First-principles data

With r²SCAN, we obtain for CsCl-type MgRh (space group Pm-3m) a volume of 14.7 Å³/atom. Experimentally, it has a volume of 14.88 Å³/atom (diffraction).